First-principles data

## Ba2O5I (C2, no. 5), at the lattice parameters of Sr2O5I
vdW-DF3-opt1 results
calculated band-gap energy: 0.00 eV

## rock-salt InAs (Fm-3m), +2% biaxial strain in the (001) plane, other dimensions held
GFN1-xTB (tight binding) results
remark: without LO-TO splitting
highest optical phonon frequency at Γ: 213 1/cm
observed: unstrained InAs (F-43m): highest zone-centre phonon 215 cm⁻¹ (polycrystal, far-infrared reflectivity)

## NbRhNi4 (F-43m)
PBEsol results
Poisson's ratio (Voigt–Reuss–Hill average): 0.293
polycrystalline longitudinal sound velocity: 6.430 km/s
speed of sound (shear waves, polycrystal): 3.480 km/s
Debye temperature derived from elastic moduli: 507.3 K

## BaIn2O4 (Fd-3m)
LDA results
remark: doubtful: it includes the strain energy of another functional's geometry
formation energy: -2.22 eV per atom